Calculated properties

r²SCAN run on WFeP [Pnma] finished: bulk resistivity times mean free path along the axis where the product is largest = 48.6 ×10⁻¹⁶ Ω m²
r²SCAN run on Lu3Ru2Ge3 [Cmcm, #63] finished: Ru–Ge nearest-neighbor distance = 2.41 Å, Lu–Ge nearest-neighbor distance = 2.88 Å
r²SCAN run on Au5Al [C2/m, #12] finished: reflectance at a wavelength of 450 nm = 52 %, reflectance at a wavelength of 550 nm = 69 %, reflectance at a wavelength of 633 nm = 77 %, reflectance at a wavelength of 650 nm = 79 %
r²SCAN run on Na2CaPaS4 [P2/m, #10] finished: electron effective mass along b = 2.2 m0, electron effective mass along an axis tilted 6 degrees from [101] = 4.0 m0, electron effective mass along an axis tilted 6 degrees from [10−1] = 17 m0
r²SCAN run on ScCo6Ga6 [Immm, #71] finished: volume = 13.4 Å³ per atom
r²SCAN run on Cr4Mn5Al [P4/mmm, #123] finished: mean interband ε″ (800–2500 nm) = 22
r²SCAN run on Au4ZnIn2Sn3 [P3m1, #156] finished: reflectance at a wavelength of 450 nm = 75 %, reflectance at a wavelength of 550 nm = 76 %, reflectance at a wavelength of 633 nm = 76 %, reflectance at a wavelength of 650 nm = 75 %
r²SCAN run on Ti8Co2PdSb4 [I-42m, #121] finished: formation energy per atom = -0.53 eV atom⁻¹
r2SCAN+U shifted to the HSE06 gap run on SrCaMnWO6 [F-43m, #216] finished: long-wavelength limit of the optical refractive index n_∞ = 2.11, ε_∞ = 4.46, n(589 nm) = 2.19, absorption threshold for vertical transitions at α = 1 μm⁻¹ = 2.75 eV, calculated absorption onset relative to the band gap = 0.17 eV, absorption threshold for vertical transitions at α = 10 μm⁻¹ = 4.39 eV
r²SCAN run on CdTh(PO4)2 [P-1] finished: volume = 11.8 Å³ per atom
r²SCAN run on LaTiIr2Ga [I-4m2] finished: imaginary dielectric function ε_2 (interband only) at 0.5 eV = 50, imaginary dielectric function ε_2 (interband only) at 0.75 eV = 56, imaginary dielectric function ε_2 (interband only) at 1 eV = 34, imaginary dielectric function ε_2 (interband only) at 1.25 eV = 23, imaginary dielectric function ε_2 (interband only) at 1.5 eV = 17, imaginary dielectric function ε_2 (interband only) at 2 eV = 19
r²SCAN run on NiPd2Te4 [C2/m, #12] finished: elastic tensor component C46 = -4.4 GPa
r²SCAN run on La4Cu2ZnMoO12 [C2/m] finished: valence-band separation E_v1 − E_v2 within the VBM spin channel = 0.00 eV
r2SCAN+rVV10 run on Y6Bi2SbTe3 [C2/m] finished: elastic tensor component C46 = -10.5 GPa
r2SCAN+U run on K3Cu2PdF9 [P4/mmm, #123] finished: maximum integrated spin magnetization within an atomic sphere = 1.21 μ_B
r²SCAN run on CrRu3 [Pmm2] finished: bulk resistivity times mean free path along the axis where the product is largest = 11.9 ×10⁻¹⁶ Ω m²
r²SCAN run on Zr6Co5Ni [Immm, #71] finished: J_s = 0.23 T, spin polarization at the Fermi level = 26 %
r2SCAN+U shifted to the HSE06 gap run on MnMoO3(SeO3)·H2O [P-1, #2] finished: long-wavelength limit of the optical refractive index n_∞ = 2.02, ε_∞ = 4.10, n(589 nm) = 2.11, double refraction at long wavelengths = 0.213, birefringence at 589 nm = 0.235, Abbe number V_d = 15
r²SCAN run on PdO2 [Pnnm] finished: elastic tensor component C11 = 252 GPa, elastic tensor component C12 = 187 GPa, elastic tensor component C13 = 146 GPa, elastic tensor component C22 = 290 GPa, elastic tensor component C23 = 141 GPa, elastic tensor component C33 = 401 GPa
r2SCAN+rVV10 run on Y4P3 [R-3m, #166] finished: mean interband ε″ (800–2500 nm) = 19
r2SCAN+rVV10 run on As3Se2 [R-3m, #166] finished: imaginary dielectric function ε_2 (interband only) at 0.5 eV = 20, imaginary dielectric function ε_2 (interband only) at 0.75 eV = 11, imaginary dielectric function ε_2 (interband only) at 1 eV = 11, imaginary dielectric function ε_2 (interband only) at 1.25 eV = 8.8, imaginary dielectric function ε_2 (interband only) at 1.5 eV = 12, imaginary dielectric function ε_2 (interband only) at 2 eV = 10
r²SCAN run on Sc6AsS4 [Cmcm, #63] finished: imaginary dielectric function ε_2 (interband only) at 3 eV = 3.7, imaginary dielectric function ε_2 (interband only) at 5 eV = 6.2
r²SCAN run on NaEuMo2O8 [I-4, #82] finished: average electron effective mass = 42.00 m0
r²SCAN run on CaZr3N4 [P6_3/mmc, #194] finished: Zr–N nearest-neighbor distance = 2.23 Å, Ca–N nearest-neighbor distance = 2.48 Å
r²SCAN run on CoPt3 [P6_3/mmc, #194] finished: d_NN(Pt–Pt) = 2.71 Å, Co–Pt nearest-neighbor distance = 2.73 Å
r²SCAN run on raspite (PbWO4) finished: bulk modulus −V(∂P/∂V) = 56.4 GPa; vs experiment: PbWO4 (I41/a): bulk modulus 66 GPa (powder, equation of state fitted to measured pressure-volume data)
r²SCAN run on SrMg2InSn [I4mm, #107] finished: volume-normalised absorption cross-section of a small spherical particle in water over 400–700 nm = 15 μm²/μm³, volume-normalised absorption cross-section of a small spherical particle in water over 700–1350 nm = 6.5 μm²/μm³
r2SCAN+U run on K3CrW2O9 [P-3m1] finished: convex hull distance ΔE_hull = 23 meV per atom, mass per unit volume = 6.32 g/cm³
r2SCAN shifted to the HSE06 gap run on RbPmMo2O8 [P-3m1, #164] finished: n(E ⊥ c) at 589 nm = 1.79, n (E ∥ c, λ = 589 nm) = 1.84
r²SCAN run on Y2CrAuC [P4/mmm] finished: magnetic moment at the Y site = -0.03 μ_B, magnetic moment at the Cr site = 2.33 μ_B, magnetic moment at the C site = -0.22 μ_B
r2SCAN+rVV10 run on C3H6ClNO [P21/c] finished: avg. Bader vol. (C) = 7.5 Å^3, avg. Bader vol. (H) = 4.9 Å^3, avg. Bader vol. (O) = 16.4 Å^3, avg. Bader vol. (N) = 17.3 Å^3, avg. Bader vol. (Cl) = 31.0 Å^3
r²SCAN run on PuFeC2 [P4/nmm] finished: d_NN(C–C) = 1.43 Å, Fe–C nearest-neighbor distance = 2.17 Å, Pu–C nearest-neighbor distance = 2.38 Å